DFT results

Formula	Space group	experimental value	Theory	Formation energy [eV/atom]
NaCa3TaN4	#2	-	DFT (PBE)	-1.01
2H-MoTe2	P63/mmc	MoTe2 (P21/m): formation enthalpy -84 kJ/mol (powder, 298.15 K, quoted from O'Hare and Hope)	rev-vdW-DF2	-0.25